DFT results

HSE06 run on CsCdBr3 [P63/mmc, hexagonal] finished: calculated bandgap energy = 4.2 eV; vs experiment: optical gap 4.1 eV (experimental value quoted from earlier work)
MVS run on SnGeSe4 [P2221, orthorhombic], (4,4) superlattice finished: calculated bandgap energy = 2.6 eV
r2SCAN run on AlGaTe3 [Pmm2, orthorhombic], (2,2) superlattice finished: calculated bandgap energy = 1.5 eV
HSE06 run on cubic perovskite SrGeO3 finished: calculated bandgap energy = 2.0 eV; vs experiment: band gap 2.8 eV (cubic perovskite)